HSE06+D3 run on alpha-CO finished: lattice constant a = 5.606 angstrom, D_calc = 1.056 g/cm3, average nearest-neighbour interatomic distance = 1.131 angstrom [experiment: a = 5.64 Å (X-ray diffraction), density 1.028 g/cm³ (α, 21 K)]
revTPSS run on MnRh2WO8 (space group Cmmm), -3.6% equibiaxial strain in (100) finished: DOS within ~0.4 eV of E_F = 0.362 states/eV per atom, spin polarization near the Fermi level = 6.60 %, maximum local spin moment = 2.603 μ_B
vdW-DF3-opt2 run on CsHg (space group P-1) finished: cell volume per atom = 46.4 Å³ per atom
BLYP run on BaMo2O4 (space group I41/amd) (remark: doubtful: it includes the strain energy of another functional's geometry) finished: formation energy = -1.97 eV/atom
MACE-MPA-0 (machine-learned potential) run on YSc2S3 (space group P-3m1), -1% uniaxial deformation along [11-20] finished: cell volume per atom = 18.8 Å³ per atom
HSE12s run on Ag8Al3Ga3 (space group Pm), Pm order with 29% unlike pairs finished: DOS within ~0.4 eV of E_F = 0.240 states/eV per atom
r2SCAN run on ScAlTa2O8 (space group P2) finished: median photon energy hν for optical transitions = 8.943 eV
MACE-MPA-0 (machine-learned potential) run on MnFeCo16 (space group C2/m) finished: cell volume per atom = 11.1 Å³ per atom